- tetragonal europium vanadium oxide (EuVO4) [I4_1/amd]: vdW-DF3-opt2 atomic volume 14.1 Å3/atom
- orthorhombic molybdenum iodide (MoI2) [Cmce]: optB86b-vdW atomic volume 34.7 Å3/atom [experiment: volume = 34.64 Å³/atom (diffraction)]
- RhAs3 [Im-3]: BEEF-vdW unit cell dimension a 8.623 Å [experiment: a = 8.451 Å (diffraction)]
- tetragonal NaBH4 [P4_2/nmc]: r2SCAN0 ΔH_f -0.39 eV per atom [experiment: NaBH4 (I, Fm-3m): formation enthalpy = -183.3 kJ/mol]